BaTa4O6 (No. 123)
functional: DFT-HSE06
computed band gap: 0.00 eV

CaEu4O5 (No. 87)
functional: DFT-r2SCAN
computed band gap: 0.00 eV

Cu2HgSiTe2S2 (C2)
functional: HSE06 with spin-orbit coupling
computed band gap: 0.95 eV

Rb2Be2Si2O7 (No. 34)
functional: DFT-HSE06
computed band gap: 6.23 eV

NaAg2SbO4 (P4122)
functional: DFT-r2SCAN
computed band gap: 0.64 eV

Pt31HfS32 (No. 44)
functional: DFT-HSE06
computed band gap: 0.00 eV

Ga3BN4 (No. 8)
functional: DFT-HSE06
computed band gap: 3.67 eV

Ca12V7ReO32 (No. 1)
functional: DFT-HSE06
computed band gap: 2.15 eV

Bi7SnRu16O48 (No. 8)
functional: DFT-HSE06
computed band gap: 0.74 eV

Mg4Zn12TeSe15 (No. 8)
functional: r2SCANh
computed band gap: 2.64 eV

Ga4Al2O9 (C2/m)
functional: DFT-HSE06
computed band gap: 4.79 eV

orthorhombic germanium monosulfide (No. 62)
functional: rev-vdW-DF2
computed band gap: 1.10 eV
experimental value: band gap 1.59 eV (single crystal, room-temperature absorption)